{"formula": "lithium nitridovanadate", "sg": "I-42m", "xc": "r2SCAN meta-GGA", "theoretical density [g/cc]": 2.37, "decomposition energy (negative if stable) [meV/atom]": 30, "cohesive energy per atom [eV per atom]": 3.80, "experiment": "Li7VN4 (fluorite superstructure, P-43n): density 2.33 g/cm³ (X-ray diffraction)"}
{"formula": "calcium ferrate(IV)", "sg": "P2_1/m", "xc": "r²SCAN+U", "largest atom-resolved magnetic moment [μB]": 3.28, "saturation magnetization [T]": 0.00, "ferromagnetic stabilization energy relative to the lowest competing magnetic order [meV per magnetic atom]": -57, "experiment": "CaFeO3 (Pnma): ordered moment 3.5 μB (for Fe, the larger of two Fe moments, in a spiral model, at 15 K, by neutron diffraction, on a powder)"}
{"formula": "potassium plumbate", "sg": "C2/m", "xc": "r2SCAN meta-GGA", "volume per atom [Å^3/atom]": 16.3, "experiment": "K2PbO3 (P63/mcm): volume 15.87 Å³/atom (diffraction)"}
{"formula": "tetragonal Mn3Ge", "sg": "I4/mmm", "xc": "r2SCAN meta-GGA", "net spin moment [μB/atom]": 0.29, "experiment": "saturation moment per atom 0.23 μB (D0_22, 298 K, composition Mn3.4Ge)"}
{"formula": "K2AgF4", "sg": "Cmce", "xc": "DFT (PBE)", "largest atom-resolved magnetic moment [μB]": 0.42, "saturation magnetization [T]": 0.07, "absolute value of the spin polarization at E_F [%]": 7, "ferromagnetic stabilization energy relative to the lowest competing magnetic order [meV per magnetic atom]": 0.0}
{"formula": "calcium fluoride", "sg": "I4/mmm", "xc": "DFT (PBE)", "theoretical density [g/cc]": 3.49, "decomposition energy (negative if stable) [meV/atom]": 399, "cohesive energy per atom [eV per atom]": 4.93, "experiment": "CaF2 (CaF2 type, Fm-3m): density 3.18 g/cm³; CaF2 (Fm-3m): cohesive energy 1548 kJ/mol (enthalpy of atomization)"}
{"formula": "Cu1 F4 Rb1", "sg": "I4/mcm", "xc": "HSE06 hybrid DFT", "calculated energy gap [eV]": 3.37}
{"formula": "C5 Mo2 Re1 W2", "sg": "C2", "case": "ISPIN = 1", "xc": "DFT (PBE)", "theoretical density [g/cc]": 12.91, "cohesive energy per atom [eV per atom]": 7.77, "Fermi-level density of states [per eV per atom]": 0.15}
{"formula": "LuAP", "sg": "R-3c", "xc": "HSE06 hybrid DFT", "calculated E_g (direct) [eV]": 7.05}
{"formula": "Cs2 Sb2 Sn1", "sg": "Ibam", "xc": "r²SCAN+rVV10", "theoretical density [g/cc]": 4.49, "decomposition energy (negative if stable) [meV/atom]": -2, "cohesive energy per atom [eV per atom]": 2.65}
{"formula": "Pt1 Sb1 Sm1", "sg": "F-43m", "xc": "DFT (PBE)", "E_form [eV per atom]": -1.18}
{"formula": "I9 K4 Rb5", "sg": "P4/m", "xc": "r²SCAN+rVV10", "net spin moment [μB/atom]": 0.00}
{"formula": "Li4 Mg1 Ni3 O8", "sg": "R-3m", "xc": "r²SCANh", "E_form [eV per atom]": -1.79}
{"formula": "Ce3 Tl5", "sg": "Cmcm", "xc": "r2SCAN meta-GGA", "E_form [eV per atom]": -0.45}
{"formula": "RbAcCdTe3", "sg": "Cmcm", "xc": "HSE06 hybrid DFT", "calculated energy gap [eV]": 2.43}
{"formula": "Ac2S3", "sg": "Pnma", "xc": "r²SCAN+rVV10", "volume per atom [Å^3/atom]": 27.7}
{"formula": "CaCu2O3", "sg": "Pmmn", "xc": "r2SCAN meta-GGA", "largest atom-resolved magnetic moment [μB]": 0.51, "saturation magnetization [T]": 0.00, "ferromagnetic stabilization energy relative to the lowest competing magnetic order [meV per magnetic atom]": -103, "experiment": "ordered moment 0.2 μB (orthorhombic pseudo-ladder, single crystal, for Cu, neutron diffraction)"}
{"formula": "niobium indium carbide MAX phase", "sg": "P6_3/mmc", "xc": "r2SCAN meta-GGA", "G [GPa]": 104, "E [GPa]": 260}
{"formula": "Ca1 Co1 Si1", "sg": "P4/nmm", "xc": "r2SCAN meta-GGA", "G [GPa]": 46, "E [GPa]": 111}
{"formula": "KTcF5", "sg": "C2/c", "xc": "r²SCAN+rVV10", "E_form [eV per atom]": -2.70}
{"formula": "Eu1 Li2 S4 Si1", "sg": "I-42m", "xc": "r2SCAN meta-GGA", "theoretical density [g/cc]": 3.34, "decomposition energy (negative if stable) [meV/atom]": -24, "cohesive energy per atom [eV per atom]": 4.28}
{"formula": "Co2 Cs2 Pt1 Se4", "sg": "Fmmm", "xc": "r²SCAN+rVV10", "E_form [eV per atom]": -0.71}
{"formula": "Rb2KMoF6", "sg": "Fm-3m", "case": "gap: HSE06, wavelength: 589, thickness: 500", "xc": "an independent-particle absorption spectrum (r²SCAN, shifted to HSE06's gap)", "calculated absorption onset offset E_onset − E_g [eV]": 3.35, "polarization-dependent absorption edge shift [eV]": 0.00, "linear absorption coefficient at a wavelength of 589 nm [per μm]": 0.00, "maximum theoretical power conversion efficiency (PCE) of a solar absorber layer 500 nm thick [%]": 0.0, "index of refraction at 589 nm": 1.48, "birefringence Δn at 589 nm": 0.000}
{"formula": "Ba2 O6 Pa1 Sc1", "sg": "Fm-3m", "xc": "r2SCAN meta-GGA", "volume per atom [Å^3/atom]": 15.7}